How well do first-principles methods describe C10Cl8 (P21/c)?

Volume
- calculated, r2SCAN+rVV10: 17.13 Å³/atom
- measured: 17.48 Å³/atom (100 K, diffraction)